DFT results

| formula | space group | case | theory | remark | result | experiment |
|---|---|---|---|---|---|---|
| Y6AuCd | Pm-3 | at 6 GPa | PBEsol | - | near-Fermi-level density of states (DOS, window half-width ≈ 0.2 eV) 1.417 states/eV per atom | - |
| Al2Ni9Ge | No. 123 | - | SevenNet-l3i5 (machine-learned potential) | - | volume per atom 11.3 Å^3/atom | - |
| half-Heusler NiDySb | - | - | PET-OMat-S (machine-learned potential) | - | volume per atom 21.3 Å^3/atom | volume = 20.92 Å³/atom (diffraction) |
| Sn2Ni3Ag2 | No. 12 | - | WC | - | near-Fermi-level density of states (DOS, window half-width ≈ 0.2 eV) 0.644 states/eV per atom | - |
| Sn3HfS2Se6 | No. 156 | - | GLLB-SC | - | electron effective mass m* 0.51 mₑ | - |
| SnCuAg2 | No. 156 | - | PET-OMat-S (machine-learned potential) | - | lowest Γ-point phonon frequency excluding acoustic modes (imaginary reported as negative) 44.80 cm^-1 | - |
| α-WO3 | No. 129 | - | rSCAN | - | calculated smallest direct gap 0.581 eV | WO3 (P21/c): smallest direct gap = 3.5 eV (direct optical gap, photoelectrochemical) |
| ThCr2Si2-type Co2PrSi2 | No. 139 | -0.8% biaxial strain in the (001) plane | PBE | doubtful: the reference from which the result counts may be unsound | strain along the (001) plane normal -1.614 % | - |
| Al3Rh | No. 187 | - | PBEsol | - | volume per atom 15.1 Å^3/atom | - |
| TiCrC2 | No. 166 | - | SevenNet-0 (machine-learned potential) | without LO-TO splitting | ω_max(Γ) 771 cm^-1 | - |
| In3GaZn2O8 | No. 8 | - | PBE | - | volume per atom 12.8 Å^3/atom | - |
| InSc4YN6 | No. 8 | +2.4% shear strain between [010] and [001] | PET-OMat-S (machine-learned potential) | - | strain energy 2.769 meV per atom; shear stress 2.983 GPa | - |
| Ti3NbO8 | No. 10 | - | revPBE | doubtful: it includes the strain energy of another functional's geometry | heat of formation -2.75 eV per atom | - |
| Ga5In2As2Sb5 | No. 8 | - | PBEsol | - | heat of formation -0.12 eV per atom | - |
| Al8Cu4Y | No. 139 | +1.5% uniaxial strain along [110] | PET-OMAD-S (machine-learned potential) | - | volume per atom 15.0 Å^3/atom | - |
| NbTaO4 | No. 47 | - | PBEsol | - | volume per atom 11.7 Å^3/atom | - |
| L12 PdAu3 | No. 221 | - | r2SCAN | - | volume per atom 17.1 Å^3/atom | - |
| ReC2 | No. 194 | - | PET-OMat-S (machine-learned potential) | without LO-TO splitting | ω_max(Γ) 710 cm^-1 | - |
| low cristobalite (SiO2) | - | - | PBEsol | doubtful | unit-cell parameter c 7.038 angstrom | a = 4.97, c = 6.93 Å (low cristobalite) |
| Ba2CsAsCl2 | No. 187 | +1.5% uniaxial strain along [11-20] | HSE06@PBE | - | calculated E_g 1.63 eV | - |
| wurtzite AlSb | - | - | GW (G0W0 from PBE) | - | calculated smallest direct gap 1.561 eV | AlSb (zincblende, F-43m): smallest direct gap = 2.39 eV (at zone centre, extrapolated to 0 K) |
| YSc2In2N5 | Imm2 | -2% biaxial strain in the (001) plane | LDA | - | electron effective mass m* 0.26 mₑ | - |
| SnSrCO | No. 156 | - | MACE-MPA-0 (machine-learned potential) | - | heat of formation -0.74 eV per atom | - |
| AgCu2La2 | No. 127 | - | r2SCAN | - | volume per atom 23.3 Å^3/atom | - |
| Al6N5P | P3m1 | -2% biaxial strain in the (0001) plane | PBEsol | - | unit-cell edge length a 3.140 angstrom; unit-cell parameter c 16.12 angstrom; volumetric mass density 3.173 g/cm^3; nearest-neighbor distance averaged over all atoms 1.929 angstrom; shortest bond length from Al to its first coordination sphere 1.898 angstrom; maximum first-shell bond length around aluminum 1.906 angstrom | - |
| cubic TiBaO3 | - | - | GW (G0W0 from LDA) | - | calculated E_g 3.13 eV | band gap = 3.41 eV (thermal gap from high-temperature equilibrium conductivity (above 600 C), conductivity minimum vs PO2) |
| NaBrF2 | No. 166 | - | PBEsol+D3(BJ) | - | volume per atom 17.0 Å^3/atom | - |
| CuAl | No. 59 | - | TPSS | doubtful | average Fermi velocity 8.091 10⁵ m/s | - |
| Al2ZnO4 spinel | - | -2.4% uniaxial strain along [001] | GLLB-SC | - | calculated E_g 6.51 eV | - |
| BiSbSTe2 | - | atomically thin sheet, +0.5% biaxial strain in its plane | PBE | - | nearest-neighbor distance averaged over all atoms 2.978 angstrom; vertical height h between the lowest and highest atoms 6.990 angstrom; shortest bond length from Bi to its first coordination sphere 2.987 angstrom; maximum first-shell bond length around bismuth 3.073 angstrom | - |
| Ti2SeS | No. 44 | - | r2SCAN | - | volume per atom 16.0 Å^3/atom | - |
| cubic SrCl2 | - | +1% biaxial strain in the (001) plane | r2SCAN+D3(BJ)-ATM | - | static ε_r 7.4 | unstrained SrCl2 (Fm-3m): static permittivity = 9.2 (at 3.75 MHz) |